{"compound": "ordered Hg0.8Zn0.2Se", "space_group": "R3m, rhombohedral", "system": "(11-20) slab, t_film = 6.4 Å", "method": "DFT (PBEsol)", "ionization potential (IP) [eV]": 5.35}
{"compound": "chromium bromide CrBr3", "system": "nanosheet", "method": "PW91", "largest local magnetic moment (spin contribution) [Bohr magnetons]": 3.144}
{"compound": "tantalum niobium carbide Ta2NbC3", "space_group": "Immm, orthorhombic", "method": "PET-MAD-S 1.6 (machine-learned potential)", "remark": "without LO-TO splitting", "highest optical phonon frequency at Γ [1/cm]": 590}
{"compound": "Fe-Pt-Hg compound FePt2Hg", "space_group": "P4/mmm, tetragonal", "method": "r2SCAN meta-GGA", "net magnetic moment μ [μ_B/atom]": 1.00}
{"compound": "HfZrSi2", "system": "(001) film, about 12 Å thick (on the ordered crystal's own axes), with Sc for the outermost Zr", "method": "r2SCAN meta-GGA", "vacuum work function [eV]": 3.03}
{"compound": "Cl1 H4 Rb5", "space_group": "I4/mmm, tetragonal", "method": "r2SCAN meta-GGA", "calculated band-gap energy [eV]": 3.21}
{"compound": "C3 Si4 Sn5", "space_group": "Cm, monoclinic", "method": "MACE-MPA-0 (machine-learned potential)", "mean atomic volume [Å³/atom]": 19.9}
{"compound": "rhombohedral Al4C3", "space_group": "R-3m", "system": "neutral C vacancy (6-fold site), under +1.5% of biaxial strain in the (0001) plane, 49-atom cell", "method": "DFT-LDA", "calculated maximum gap around the Fermi energy [eV]": 0.655, "calculated energy gap between occupied and unoccupied states [eV]": 0.177, "experimental value": "undoped Al4C3 (R-3m): band gap = 3.0 eV (approximate value)"}
{"compound": "ordered In0.75Al0.25N", "space_group": "Pm, monoclinic", "system": "neutral Va_{In} (site 2 of 3), vs. pure elements, 32 atoms/cell", "method": "PET-OMat-S (machine-learned potential)", "defect formation energy [eV]": 5.96}
{"compound": "potassium manganese iron arsenide KMnFeAs2", "space_group": "Cmme, orthorhombic", "method": "DFT (PBE)", "net magnetic moment μ [μ_B/atom]": 0.58}
{"compound": "C1 In2 O1", "space_group": "P3m1, trigonal", "system": "(11-20) slab, t_film = 7.4 Å", "method": "revPBE+D3(BJ)", "ionization potential (IP) [eV]": 4.77}
{"compound": "GaAlSb2", "space_group": "P3m1", "system": "(11-20) surface, 6.5 Å film", "method": "SevenNet-0+D3(BJ) (machine-learned potential)", "surface energy γ [J m⁻²]": 0.55}
{"compound": "GaAlNP", "space_group": "P3m1", "system": "Ge substituting for Ga, 1 in 9", "method": "DFT-LDA", "remark": "doubtful: it includes the strain energy of another functional's geometry", "substitutional energy [eV]": 1.32}
{"compound": "Sb", "system": "(0001) thin film, thickness ~11 Å, Sn replacing the outermost Sb atoms", "method": "DFT (PBEsol)", "vacuum work function [eV]": 4.57}
{"compound": "ordered Ge0.5Si0.5O2", "space_group": "Pmn21, orthorhombic", "system": "(100) slab, t_film = 4.2 Å", "method": "DFT-LDA", "electron affinity χ [eV]": 7.24}
{"compound": "ordered Al0.5Ga0.5P", "space_group": "Cm, monoclinic", "method": "DFT (PBEsol)", "reciprocal of the direction-averaged inverse hole effective mass [m_e]": 0.300}
{"compound": "beta-Ge3N4", "system": "neutral Va_{Ge}, 28-atom supercell, Ge-rich conditions", "method": "SevenNet-0 (machine-learned potential)", "defect formation energy [eV]": 8.53}
{"compound": "ferroelectric LiNbO3", "space_group": "R3c, rhombohedral", "system": "Mg_{Li}, 1-in-8 replacement", "method": "DFT (PBE)", "substitutional energy [eV]": 0.08}
{"compound": "HfTiB4", "space_group": "P6/mmm", "system": "V substituting for Ti, 1 in 4", "method": "LAK", "near-Fermi-level density of states (DOS, window half-width ≈ 0.4 eV) [states/eV per atom]": 0.175}
{"compound": "In5Al3N8", "space_group": "Cm", "system": "neutral In vacancy (site 3 of 5), 32-atom cell, from the pure elements", "method": "DFT (PBEsol)", "defect formation energy [eV]": 6.29}
{"compound": "trigonal SbI3", "system": "nanosheet, layer count 2", "method": "PBE+D3(BJ)", "ionization potential (IP) [eV]": 6.02}
{"compound": "GaAl2P3", "space_group": "P3m1", "system": "(11-20) surface, 5.8 Å film", "method": "DFT (PBE)", "electron affinity χ [eV]": 5.07}
{"compound": "rhombohedral KNbO3", "method": "RPBE", "mean atomic volume [Å³/atom]": 13.9, "experimental value": "KNbO3 (P4mm): volume = 12.98 Å³/atom (diffraction)"}
{"compound": "Cd2Zn2SSe3", "space_group": "Pm", "system": "neutral S-on-Se antisite (site 3 of 3), 32-atom cell, from the pure elements", "method": "PET-OMat-S (machine-learned potential)", "defect formation energy [eV]": -0.01}